Simulation summary

Within DFT (r2SCAN), CsRb2InBr3Cl in No. 6 ((001) in-plane biaxial strain of +0.8%) is found to have a largest Cl–ligand distance in the first coordination shell of 3.565 angstrom and a lattice strain Δd/d_0 of the (001) planes of -1.059 %.
NaInS2 in No. 164 was studied in PET-OMAD-S (machine-learned potential), where its mean atomic volume equals 21.0 Å3/atom. In the lab, NaInS2 (R-3m) shows a volume of 20.76 Å³/atom (diffraction).